Calculated properties

Q: What does SevenNet-0 (machine-learned potential) give for ScBa$_{2}$BiO$_{6}$ (P4/mmm)?
A: The lowest optical phonon at the zone centre (negative if imaginary) is 69.79 cm⁻¹.

Task: estimate the PET-MAD-S 1.6 (machine-learned potential) result for LiSbS$_{2}$ (R$\bar{3}$m).
Answer: formation energy -0.76 eV/atom

Task: estimate the WC result for Ga6P5As (C222) (remark: doubtful).
Answer: electron effective mass 0.15 m_e

Q: What does PBEsol give for Sn$_{3}$SSe$_{2}$ (Immm)?
A: The lowest optical phonon at the zone centre (negative if imaginary) is -55.64 cm⁻¹.

Q: What does PBE give for SiGe (R$\bar{3}$m)?
A: The lattice constant a is 3.967 Å, the lattice constant c is 19.46 Å, the density is 3.784 g/cm³, the mean distance to the nearest neighbour is 2.420 Å, the shortest distance from Si to its first shell of neighbours is 2.409 Å and the longest distance from Si to its first shell of neighbours is 2.431 Å.

Q: What does PBE give for InNbS4 (R-3m) (at 20 GPa)?
A: The computed band gap is 0.00 eV.

Task: estimate the SevenNet-l3i5 (machine-learned potential) result for SnSi$_{3}$ (Fmm2).
Answer: volume 25.0 Å³/atom

Task: estimate the LDA result for WTiS3Se (P3m1).
Answer: density of states within about 0.4 eV of the Fermi level 0.281 states/eV per atom

Task: estimate the PBEsol result for Cd$_{2}$SSe (P$\bar{4}$m2) (+3% biaxial (001) strain at constant perpendicular cell length).
Answer: energy relative to the unstrained cell 15.30 meV/atom and mean in-plane stress, positive in tension 3.150 GPa

Task: estimate the EAM (force field) result for NiAl$_{7}$ (Cmmm) (uniaxial strain ∥ [100]: -2%).
Answer: volume 15.2 Å³/atom

Q: What does PET-OMat-S (machine-learned potential) give for tantalum nitride (P$\bar{6}$2m) ((10$\bar{1}$0) biaxial strain, ε = -1.5%)?
A: The volume is 11.3 Å³/atom.
Experimentally, unstrained TaN (P-62m) has a volume of 11.34 Å³/atom (diffraction).

Q: What does PBE give for MoMnO4 (Cmmm)?
A: The largest spin moment on one atom is 3.180 μB.

Task: estimate the r2SCAN result for TiPtSiGe (Pmc21) (+4.5% biaxial strain in the (001) plane, other dimensions held).
Answer: computed band gap 0.00 eV

Task: estimate the PBEsol result for BaSrAsI (R3m).
Answer: electron effective mass 0.42 m_e

Task: estimate the PBE result for TiGeO$_{4}$ (Pmmm).
Answer: formation energy -2.32 eV/atom

Q: What does r2SCAN give for hexagonal Ni2In (P63/mmc) (at 6 GPa)?
A: The lattice constant a is 4.222 Å, the lattice constant c is 5.121 Å, the density is 9.753 g/cm³ and the mean distance to the nearest neighbour is 2.479 Å.
Experiment gives Ni2In (ε, NiAs (B8) type, P63/mmc) at ambient pressure a = 4.179, c = 5.131 Å (33.3 at.% In).

Task: estimate the MACE-MPA-0+D3(BJ) (machine-learned potential) result for BaAl2TiO6 (R32) (remark: without LO-TO splitting).
Answer: highest zone-center phonon 787 cm-1

Q: What does PBEsol give for Mg5AgAuZn5 (Pm)?
A: The shortest distance from Zn to its first shell of neighbours is 2.675 Å and the longest distance from Zn to its first shell of neighbours is 3.139 Å.

Task: estimate the SevenNet-0 (machine-learned potential) result for niobium pentoxide (Pmmn).
Answer: volume 14.7 Å³/atom
When Nb2O5 (C2/c) is measured, the volume is 11.91 Å³/atom (diffraction).

Task: estimate the LDA (VWN) result for Mg3Sb2 (P-3m1) (+0.8% uniaxial strain along [0001]).
Answer: computed smallest direct gap 1.023 eV

Task: estimate the Stillinger-Weber (force field) result for sphalerite (zinc sulfide) ((001) biaxial strain, ε = +0.5%) (remark: without LO-TO splitting).
Answer: highest zone-center phonon 472 cm-1
When unstrained ZnS (F-43m) is measured, the highest zone-centre phonon is 277 cm⁻¹ (Raman scattering at room temperature).

Task: estimate the PBEsol result for gadolinium oxyfluoride (R$\bar{3}$m).
Answer: computed band gap 3.43 eV

Q: What does PBE give for AlIn3O6 (R3)?
A: The lattice constant a is 5.384 Å, the lattice constant c is 14.25 Å, the density is 6.509 g/cm³, the mean distance to the nearest neighbour is 2.018 Å, the shortest distance from Al to its first shell of neighbours is 1.939 Å and the longest distance from Al to its first shell of neighbours is 2.007 Å.

Task: estimate the PBE result for GeSn5N8 (Pm).
Answer: volume 16.2 Å³/atom